{"formula": "Y₂ScInN₄", "sg": "R-3m, #166", "case": "(11-20)-oriented surface, 8.3-Å-thick slab", "xc": "HSEsol", "computed lowest direct band-gap energy E_dir [eV]": 1.427}
{"formula": "InAlPSb", "sg": "R3m", "case": "(11-20) surface, 4.3 Å film", "xc": "PW91", "remark": "doubtful: it includes the strain energy of another functional's geometry", "surface energy γ [J/m2]": 0.47}
{"formula": "TaNb₂CN₂", "sg": "Immm, #71", "case": "(010)-oriented surface, 8.8-Å-thick slab", "xc": "GGA-PBE", "DOS within ~0.2 eV of E_F [states/eV per atom]": 0.466}
{"formula": "Mg₄TeO₇", "sg": "F-43m, #216", "case": "Mg-site Ga, 1 in every 8 substituted", "xc": "GGA-PBEsol", "lattice parameter along the a axis [angstrom]": 8.638, "avg. dopant–NN distance (4 neighbors) [angstrom]": 1.858, "volume change per atom [%]": 1.341}
{"formula": "LaSi₂TaO₈", "sg": "I-4m2, #119", "case": "(100)-oriented surface, 3.4-Å-thick slab", "xc": "GGA-PBEsol", "surface energy γ [J/m2]": 0.89}
{"formula": "ordered GeS₀.₅Te₀.₅", "sg": "Cm, #8", "case": "(010)-oriented surface, 8.0-Å-thick slab", "xc": "GGA-PBEsol", "ionization energy [eV]": 4.84}
{"formula": "Y₂ScGaN₄", "sg": "R3m, #160", "xc": "HSE06+D3(BJ)-ATM", "computed largest energy gap near the Fermi level [eV]": 1.527, "computed HOMO-LUMO gap [eV]": 1.527}
{"formula": "orthorhombic perovskite sodium magnesium fluoride", "xc": "PET-OMat-S (machine-learned potential)", "V/N [Å3/atom]": 11.7, "measured": "volume 11.25 Å³/atom (250 K, diffraction)"}
{"formula": "Nb₆AlSn", "sg": "Pm-3, #200", "xc": "SCAN", "remark": "doubtful: the cell and its end members may not have kept one structure", "mixing energy relative to Nb₃Al and Nb₃Sn in the Pm-3n structure [meV/atom]": 3.744}
{"formula": "cesium chloride (CsCl)", "case": "slab cut parallel to the (110) plane, approximately 8 Å thick, with Ag on the outermost Cs sites", "xc": "LDA", "electron affinity [eV]": 6.72}
{"formula": "α-PbO2-type germanium oxide", "xc": "PBE0", "computed largest energy gap near the Fermi level [eV]": 4.624, "computed HOMO-LUMO gap [eV]": 4.624, "measured": "GeO2 (rutile, P42/mnm): band gap 4.68 eV"}
{"formula": "Hf₂CN", "sg": "C2/m, #12", "case": "N-site O (site 1 of 2), doped with 25% oxygen", "xc": "optB86b-vdW", "remark": "doubtful: the average over energy may be far from the value at the Fermi level itself, and can even change the other way", "DOS within ~0.4 eV of E_F [states/eV per atom]": 0.261}
{"formula": "PbSnSSe", "sg": "R3m, #160", "case": "(11-20)-oriented surface, 8.4-Å-thick slab", "xc": "PBE0@PBE", "computed lowest direct band-gap energy E_dir [eV]": 2.159}
{"formula": "Cu₂GaBS₄", "sg": "I-4, #82", "case": "(100)-oriented surface, 12.7-Å-thick slab", "xc": "PET-MAD-S 1.6 (machine-learned potential)", "surface energy γ [J/m2]": 1.08}
{"formula": "Be4ReGa", "sg": "F-43m", "xc": "GGA-PBEsol", "DOS within ~0.4 eV of E_F [states/eV per atom]": 0.465}
{"formula": "BiAsF₁₀", "sg": "P4/m, #83", "xc": "PBE+D3", "remark": "doubtful: it includes the strain energy of another functional's geometry", "mixing energy relative to BiF₅ and AsF₅ in the I4/m structure [meV/atom]": 39.73}